Calculated properties

PET-MAD-S 1.6+D3(BJ) (machine-learned potential) run on orthorhombic MgN₂Si [#33] finished: volume per atom = 10.5 Å^3/atom
DFT-r2SCAN run on Cd₃S₃Se₂Zn₂(112̄0) slab [#160], film 8.1 angstroms in thickness finished: ionization potential (IP) = 6.13 eV
r2SCAN+D3(BJ) run on Al₄AsPSb₂ [#111] finished: volume per atom = 25.0 Å^3/atom
DFT-PBEsol run on ScGaYAlN4 [Pm] finished: bulk modulus K = 149 GPa
DFT-PBEsol run on CoNi2Al3 [P-3m1], Au substituting for Ni, 16.7% Au finished: a = 4.080 angstrom, unit cell dimension c = 5.013 angstrom, doped-site bond distance d_avg, averaged over the 8 nearest neighbours = 2.607 angstrom, change in cell volume per atom = 3.899 %
PBEsol+D3(BJ) run on BiSb [#160] finished: calculated bandgap = 0.00 eV
revPBE run on CdSe₃TeZn₃ [#8], Sb_Zn (site 1 of 3), 8.33% Sb-doped (remark: doubtful) finished: net magnetic moment of the simulation cell (spin only) = 0.409 Bohr magnetons, maximum local spin moment = 0.104 Bohr magnetons
PW91 run on AlIn₅N₆ [#156], Si_In (site 1 of 5), 1 of 15 replaced (remark: doubtful: it includes the strain energy of another functional's geometry) finished: energy of substitution = -2.24 eV
vdW-DF-C09 run on Al₃Co₃NbTi [#166], Ni_Co, 1 of 12 replaced (remark: doubtful) finished: net magnetic moment of the simulation cell (spin only) = 0.194 Bohr magnetons
SCAN run on Al₄Ti, (001)-oriented film, approximately 10 Å thick, {310} in cubic notation, with platinum replacing the outermost aluminum finished: density of states N(E) averaged over approximately EF ± 0.2 eV = 0.682 states/eV per atom
DFT-PBE run on GeN₂OSi [#9] finished: calculated bandgap = 3.92 eV
DFT-PBE run on KRbH2 [R-3m, no. 166], neutral potassium on the rubidium site, 28-atom cell, from the pure elements finished: E_f = -0.08 eV
PBE+D3(BJ) run on ordered W₀.₂₅Mo₀.₇₅S₂ [#25], neutral V_Mo (site 1 of 3), supercell size: 24 atoms finished: average displacement of first-nearest-neighbor atoms away from the defect site = -0.016 angstrom, displacement d_max of the most displaced host atom = 0.029 angstrom
DFT-PBE run on AgMgTiTl, (110)-oriented film, around 10 angstroms thick, outermost thallium swapped out for gallium (remark: doubtful) finished: total DOS at the Fermi energy = 0.780 states/eV per atom
DFT-PBEsol run on α-MoSi2 [I4/mmm], (110) surface, 11.3 Å film finished: average nearest-neighbour interatomic distance = 2.544 angstrom, film thickness t from the outermost nuclear positions = 9.008 angstrom, minimum interatomic distance = 2.503 angstrom
PW91 run on Al₂CuNi [#123], neutral Cu_Al, supercell size: 32 atoms finished: density of states N(E) averaged over approximately EF ± 0.4 eV = 0.276 states/eV per atom
HSE06@PBE run on Ga3AlO6 [R3], neutral Al-on-Ga antisite (site 3 of 3), 40-atom cell finished: calculated width of the largest electronic gap close to EF = 4.751 eV, calculated E_LUMO − E_HOMO = 4.751 eV [experiment: Al0.5Ga1.5O3 (alloy, monoclinic beta, C2/m): band gap 5.15 eV (film, XPS energy loss onset)]
r2SCAN+rVV10 run on BiGeSbTe₄ [#160], two-dimensional crystal, N = 2 layers (remark: doubtful) finished: ionization potential (IP) = 4.34 eV
PET-MAD-S 1.6 (machine-learned potential) run on GeSiW [#107] finished: bulk modulus K = 189 GPa
DFT-PBEsol run on Hf₂N₇Ti₅ [#12] finished: density of states N(E) averaged over approximately EF ± 0.4 eV = 0.385 states/eV per atom
DFT-r2SCAN run on ZrGeO4 [I41/a], (001) surface, 5.3 Å film finished: CBM depth below vacuum = 3.41 eV
EAM (force field) run on Fe₂Ni₃(100) slab [#12], film 7.2 angstroms in thickness finished: surface formation energy = 1.74 J/m2
DFT-PBE run on AlN₆Sc₅(100) slab [#12], film 14.2 angstroms in thickness finished: surface formation energy = 2.58 J/m2
DFT-PBE run on AlBi₂O₆Ru [#148] (remark: doubtful) finished: density of states N(E) averaged over approximately EF ± 0.4 eV = 0.344 states/eV per atom, spin polarization near EF = -69.59 %